First-principles data

According to SevenNet-l3i5 (machine-learned potential), cubic TiOsGa$_2$ [F$\bar{4}$3m] has an elastic constant C11 of 104.4 GPa, an elastic constant C12 of 171.7 GPa and an elastic constant C44 of 53.15 GPa.

According to DFT-PBEsol, MgHgSi2As3P [P1] (remark: doubtful) has a static permittivity of 16.

At the rVV10 level, monoclinic Zr$_4$P$_2$Se$_3$S [Pm] (-1.5% [100] uniaxial strain) shows a calculated band gap of 0.0 eV.

At the DFT (r2SCAN) level, monoclinic Ca$_3$NbO$_4$ [P2/c] shows a density of 4.548 g/cm³, a mean distance to the nearest neighbour of 2.292 Å, a lattice constant a of 5.836 Å, a lattice constant b of 6.666 Å, a lattice constant c of 5.499 Å and a β of the conventional cell of 108.9 °.

At the DFT (r2SCAN) level, trigonal LiLuAg$_2$P$_2$ [P$\bar{3}$m1] shows an energy of formation of -0.7 eV per atom.

According to PBE0, hexagonal ScSH [P$\bar{6}$m2] has a calculated band gap of 2.4 eV.

According to DFT-PBEsol, Ti2MoNi [P4/mmm] has a bulk modulus of 175 GPa.

According to DFT-PBEsol, tetragonal FeSi$_2$ [P4$_2$/mnm] has a lowest optical phonon at the zone centre (negative if imaginary) of 137.9 cm⁻¹.

According to DFT (LDA), Ga3AlP3As [Cm] has an energy of formation of -0.5 eV per atom.

At the HSE12s level, Ta2NbSi [Ama2] shows a density of states within about 0.4 eV of the Fermi level of 0.803 states/eV per atom and a highest zone-centre vibration of the computed cell of 266.9 cm⁻¹.

At the DFT-PBEsol level, chalcopyrite ZnSiAs$_2$ shows a lowest optical phonon at the zone centre (negative if imaginary) of 70.87 cm⁻¹, a mean lattice thermal conductivity at 300 K of 19.29 W/(m K), a lattice thermal conductivity across the c axis at 300 K of 19.63 W/(m K), a lattice thermal conductivity along the c axis at 300 K of 18.59 W/(m K) and a mean lattice thermal conductivity at 300 K with a single isotope of each element of 19.95 W/(m K). Experiment gives it a thermal conductivity of 14 W/(m K) (300 K) and a thermal conductivity of 14 W/(m K) (298 K).

According to r²SCAN+rVV10, tetragonal TiNb$_2$Mn$_3$ [P4/mmm] (+1% [100] uniaxial strain, lateral dimensions fixed) has a density of states within about 0.2 eV of the Fermi level of 0.521 states/eV per atom, a spin polarisation near the Fermi level of -47.93 % and a largest spin moment on one atom of 0.593 μB.

At the hybrid DFT (HSE06) level, tetragonal La$_6$Zn$_4$AlSi [I4/mmm] (remark: doubtful: it includes the strain energy of another functional's geometry) shows an energy of formation of -0.4 eV per atom.

According to DD-r²SCANH, rhombohedral BeCd$_2$ZnSe$_4$ [R3m] has a calculated band gap of 2.3 eV.

According to DFT (r2SCAN), chalcopyrite BeSiP$_2$ has a volume of 17 Å³ per atom.

At the DFT-PBEsol level, tetragonal BaAl$_2$PtSi [I4mm] (in the BaMg$_2$PtSi lattice) shows a calculated band gap of 0.0 eV.

At the MACE-MPA-0 (machine-learned potential) level, rhombohedral YCdInO$_4$ [R3m] shows a lowest optical phonon at the zone centre (negative if imaginary) of 52.33 cm⁻¹.

At the DFT (LDA) level, trigonal Zr$_2$Mo [P$\bar{3}$m1] (in the Ta$_2$Mo lattice) shows a calculated band gap of 0.0 eV.

At the DFT (r2SCAN) level, rhombohedral La$_2$Ge$_2$Se [R$\bar{3}$m] (P = 2 GPa) shows a volume of 25 Å³ per atom.

At the DFT-PBEsol level, cubic PtPdNi$_4$ [F$\bar{4}$3m] shows a density of states within about 0.2 eV of the Fermi level of 1.703 states/eV per atom, a spin polarisation near the Fermi level of -73.07 %, a shear modulus (Hill average) of 84.17 GPa, a Young's modulus (Hill average) of 225.0 GPa, an elastic constant C11 of 322.5 GPa and an elastic constant C12 of 182.3 GPa.

According to DFT-PBEsol, tetragonal K$_2$ScH$_5$ [P4/mmm] has a lowest optical phonon at the zone centre (negative if imaginary) of -191.0 cm⁻¹, a mean electronic relative permittivity of 2.952, a long-wavelength refractive index (mean over directions) of 1.718 and a birefringence (extraordinary less ordinary index) of 0.164.

According to WC, AcBr2I [Cmcm] (+3% uniaxial strain along [010], other dimensions held) has a calculated smallest direct gap of 2.893 eV.

According to DFT (LDA), trigonal Al$_2$WO$_6$ [P$\bar{3}$1m] (remark: doubtful: it includes the strain energy of another functional's geometry) has an energy of formation of -3.0 eV per atom.

According to optB86b-vdW+SOC, cubic Fe$_3$PdO [Pm$\bar{3}$m] has a net moment of 1.6 μB per atom.

At the PET-MAD-S 1.6 (machine-learned potential) level, Ag2B2STe2Se [C2] shows a lowest optical phonon at the zone centre (negative if imaginary) of 23.90 cm⁻¹.

According to DFT-PBEsol, tetragonal LaCuGa$_2$Al$_4$ [P4/mmm] has a resistivity at 300 K of 21 μΩ cm.

At the DFT (r2SCAN) level, PbN3Cl [P21/m] (+2.4% strain applied along the [001] axis) shows a volume of 17 Å³ per atom.

At the HISS level, cubic VMnAl$_2$ [F$\bar{4}$3m] (-3% [110] uniaxial strain) shows a calculated smallest direct gap of 0.556 eV, an energy relative to the unstrained cell of -8.669 meV/atom and a uniaxial stress, positive in tension of 1.692 GPa.

According to DFT-PBEsol, Mg4Se3Te [R3m] has an elastic constant C13 of 30.10 GPa, an elastic constant C33 of 71.94 GPa, an elastic constant C44 of 11.65 GPa, a Poisson's ratio (Hill average) of 0.356, a longitudinal speed of sound in a polycrystal of 4.259 km/s and a transverse speed of sound in a polycrystal of 2.012 km/s.

According to hybrid DFT (HSE06), hexagonal YCo$_3$B$_2$ [P6/mmm] (P = 20 GPa) has a calculated band gap of 0.0 eV. In experiments on YCo3B2 (P6/mmm) at ambient pressure, the band gap is 0 eV (a metal, no gap).

At the HSE06+BSE level, LiNbO3-type MgTiO$_3$ shows a binding energy of the lowest direct exciton of 0.861 eV, an energy of the lowest bright exciton of 4.476 eV and a refractive index at 589 nm with excitons of 2.297. When MgTiO3 (geikielite (hexagonal), R-3) is measured, the refractive index is 2.19 (mean index).

According to DFT-PBEsol, monoclinic NaAg$_3$Cl$_2$I$_2$ [C2] (remark: without LO-TO splitting) has a top optical phonon of 223 cm⁻¹.